Computed values

O2 Sb1 Ti3 (P$\bar{3}$m1) | SOGGA11 | density of states N(E) averaged over approximately E$_{F}$ ± 0.2 eV 0.922 states/eV per atom
B2 IrAl (Pm-3m), -0.75% uniaxial strain along [001] | DFT-PBEsol | cell volume per atom 13.3 A^3/atom
VMnFeGa (F-43m) | PBEsol+DMFT | calculated bandgap energy 0.00 eV
LaAlTiO5 (C2/c), -3% biaxial strain in the (001) plane | DFT-PBEsol | orientationally averaged effective hole mass (harmonic average) 2.709 mₑ | strain energy E$_{s}$ 19.40 meV/atom | half-trace of the in-plane stress tensor (compression negative) -8.368 GPa
Br4 Cl2 Cs2 Se1 (I4/mmm) | DFT-PBEsol | CBM effective mass 0.44 mₑ
CsZnP (P-6m2) | vdW-DF2 | orientationally averaged effective hole mass (harmonic average) 0.195 mₑ
Re2 S2 Se1 Te1, freestanding sheet | DFT-PBEsol | density of states N(E) averaged over approximately E$_{F}$ ± 0.2 eV 0.282 states/eV per atom
Mo2 N2 Si1 W1 (P4mm) | PET-OMat-S (machine-learned potential) | E$_{form}$ -0.16 eV atom⁻¹
C$_{18}$H$_{10}$Cl$_{2}$O$_{2}$S$_{2}$ (P$\bar{1}$), +0.75% [100] uniaxial strain | HSE06+D3 | calculated lowest direct bandgap 2.088 eV | strain energy E$_{s}$ -0.016 meV/atom | uniaxial stress σ (positive in tension) 0.031 GPa [expt.: unstrained C18H10Cl2O2S2 (P-1): optical gap = 2.08 eV (295 K, optical spectroscopy)]
Ga3 Ru8 Si1 V4 (Pmmm), -3% [010] uniaxial strain | SCAN+rVV10 | density of states N(E) averaged over approximately E$_{F}$ ± 0.4 eV 0.452 states/eV per atom
Br5 I1 Mg2 Mn1 (Cm), alternating spin-up and spin-down (010) planes | DFT-r2SCAN | net spin moment 0.00 μB/atom
Al2 As1 C1 N1 O1 (R$\bar{3}$m) | DFT-PBEsol | calculated bandgap energy 0.00 eV
Cd1 Mg1 S2 (P$\bar{4}$m2), in the MgCdSe$_{2}$ lattice | WC | calculated bandgap energy 1.52 eV
PbSe2 (Pbcn) | DFT-PBEsol | cell volume per atom 29.8 A^3/atom
Al3 Ir2 Ru1 Sc3 (P$\bar{6}$2m) | vdW-DF3-opt1 | cell volume per atom 16.4 A^3/atom
Hg3 Rb2 S8 Ti2 (P$\bar{1}$), in the Rb$_{2}$Hg$_{3}$Sn$_{2}$S$_{8}$ lattice | DSH | calculated bandgap energy 3.71 eV
Ag1 Pd8 (I4/mmm) | DFT-r2SCAN | density of states N(E) averaged over approximately E$_{F}$ ± 0.2 eV 1.643 states/eV per atom
Cu3 Pd1 Sc4 (Cmmm) | DFT-r2SCAN | E$_{form}$ -0.45 eV atom⁻¹
Ni2 Ta3 V1 (Fmm2) | HISS | density of states N(E) averaged over approximately E$_{F}$ ± 0.2 eV 0.721 states/eV per atom
La5 Nb2 O12 (C2/m), +2.25% [100] uniaxial strain | DFT-HSE06 | density of states N(E) averaged over approximately E$_{F}$ ± 0.4 eV 0.074 states/eV per atom
Cs1 Hg2 Sb2 Tl1 (P$\bar{3}$m1) | DFT-r2SCAN | E$_{form}$ -0.24 eV atom⁻¹
Na1 O2 Yb1 (R$\bar{3}$m) | DFT-HSE06 (remark: 4f levels left out) | calculated bandgap energy 5.88 eV [expt.: band gap = 4.5 eV (optical absorption)]
Al6 Co3 Ni2 Rh1 (I4/mmm) | MACE-MPA-0 (machine-learned potential) | cell volume per atom 12.1 A^3/atom
FeNi7B4 (Cmm2) | DFT-HSE06 (remark: doubtful) | E$_{form}$ -0.21 eV atom⁻¹